Calculated properties

Formula & Space group & System & measured & Theory & Remark & Result \\
\hline
CsTiTe$_2$ & No. 15 & (001) facet, d$_{slab}$ = 5.9 Å & - & PBEsol & - & electron affinity 3.73 eV \\
Nb$_2$Fe & No. 139 & neutral V$_{\mathrm{Fe}}$, Nb-rich case, periodic cell with 27 atoms & - & PBEsol & - & formation energy E$_f$ 1.72 eV \\
Sr2SiS4 & P21/m & Te substituting for S (site 2 of 3), 1 in 16 & undoped Sr2SiS4 (monoclinic P21/m): band gap = 4.35 eV (powder, diffuse reflectance) & HSE06 & - & calculated widest gap in the density of states around E$_F$ 3.527 eV; calculated gap between the highest occupied and lowest unoccupied levels 3.527 eV \\
bismuth tetroxide (BiO$_{2}$) & P$\bar{1}$ & Bi-site Ir (6-fold site), 1 in 12 & undoped BiO2 (C2/c): optical gap = 2.0 eV (at an unstated temperature) & HSE06 & doubtful & calculated widest gap in the density of states around E$_F$ 0.920 eV \\
NbMoWPt$_2$Si$_6$ & No. 8 & - & - & r2SCAN & - & crystallographic density D$_x$ 9.721 g/cm^3; average nearest-neighbour interatomic distance 2.501 Å; unit-cell parameter a 8.848 Å; b-axis length 3.323 Å; cell length c 11.15 Å; ∠(a, c) of the conventional cell 103.9 ° \\
AuCu$_4$In & No. 216 & Ag$_{\mathrm{In}}$, 1/4 substitution & - & r2SCAN & - & density of states within about 0.4 eV of the Fermi energy 0.317 states/eV per atom \\
Ru$_2$Te$_3$ & No. 148 & - & - & PBEsol+DMFT & - & largest persistent d-electron local moment in the paramagnet 0.111 Bohr magnetons; largest instantaneous d-shell moment m$_{inst}$ 1.422 Bohr magnetons; quasi-particle mass in units of the bare band mass 1.119 \\
CaIrO$_3$ & No. 148 & (0001) facet, d$_{slab}$ = 19.4 Å & - & HSE06 & - & work function φ 5.19 eV \\